Simulation summary

compound; symmetry; system; theory; result; lab value
Fe2Ni3Zn; P4/mmm, No. 123; -; PBEsol; volume 11.0 Å³/atom; -
CSi2N4; P21/m, No. 11; uniaxially strained by -1% along [010]; MACE-MPA-0 (machine-learned potential); volume 9.1 Å³/atom; -
HfTa3C4; Pm-3m; +2% biaxial strain in the (111) plane; SevenNet-0 (machine-learned potential); "energy difference ΔE with respect to the unstrained lattice 11.65 meV atom⁻¹; half-trace of the in-plane stress tensor (compression negative) 8.070 GPa"; -
Heusler FeCo2Si; -; -; WC; "⟨v_F⟩ 2.597 10⁵ m/s; highest spin moment of any atom 2.690 μB"; ordered moment = 2.6 μB (L2_1 full Heusler, for Fe, 300 K, XMCD at L2)